Calculated properties

Formula	Symmetry	System	Theory	Remark	Result	experiment
Al2NP	R3m	-	PBE+D3	-	bulk modulus 112 GPa	-
silver gold antimonide (Ag3Au3Sb2)	R3m	-	DFT-PBEsol	-	volume 19.0 Å³ per atom	-
tungsten telluride (WTe2)	-	two-dimensional structure, uniaxially strained in-plane by +1.6%, normal to a shortest lattice vector, remaining dimensions unchanged	DFT-PBE	without LO-TO splitting	highest zone-center phonon 235 cm⁻¹	-
ordered In0.25Ga0.25Al0.5N	I-4	under uniaxial strain of +2.4% in the [100] direction	r2SCAN+D3(BJ)-ATM	-	static dielectric constant 9.6	-
ordered Mg0.5Zn0.5S0.5Se0.5	P3m1	-	PET-MAD-S 1.6 (machine-learned potential)	-	volume 22.8 Å³ per atom	-
GaAs	P63/mmc	-	DFT (r2SCAN)	doubtful	density of states within about 0.2 eV of the Fermi level 0.082 states/eV per atom	-
chromium hafnium nitride (CrHfN2)	P4/mmm	-	DFT (LDA)	-	density of states within about 0.2 eV of the Fermi level 0.360 states/eV per atom; mean Fermi velocity 5.657 10⁵ m/s; spin polarisation near the Fermi level 15.83 %; largest spin moment on one atom 2.506 μB	-
scandium bismuth aluminum oxide (ScBiAl2O6)	R3	under uniaxial strain of +1.6% in the [0001] direction	DFT-PBEsol	-	hole mass (harmonic mean over directions) 1.652 m_e; energy relative to the unstrained cell 1.701 meV/atom; uniaxial stress, positive in tension 3.509 GPa	-
ordered InSe0.5S0.5	-	two-dimensional structure	MS2	doubtful	ionization energy 6.48 eV	-
GeSSe	-	two-dimensional structure	DFT-PBE	doubtful	ionization energy 5.75 eV	-
GeHfO4	P-4m2	-	PET-OMat-S (machine-learned potential)	-	volume 10.9 Å³ per atom	GeHfO4 (I41/a): volume = 10.34 Å³/atom (diffraction)
ordered Sn0.5Ge0.5Te	P2/m	ordered variant in P2/m	DFT-PBEsol	-	volume 28.4 Å³ per atom	-
Ni2O5Si	Cmc21	-	PBE+U	-	magnetic moment 0.25 μB per atom	-
Ba2Ca2HgO8Pd3	P4/mmm	-	PET-OMat-S (machine-learned potential)	-	bulk modulus 85 GPa	-
CdSnO3	Pnma	+2.25% uniaxial strain along [010]	DFT-PBE	-	electron effective mass 0.13 electron masses	-
BaZnOS	Cmcm	+1.2% biaxial strain in the (100) plane	DFT-PBEsol	-	volume 19.3 Å³ per atom	unstrained BaZnOS (Cmcm): volume = 19.47 Å³/atom (240 K, diffraction)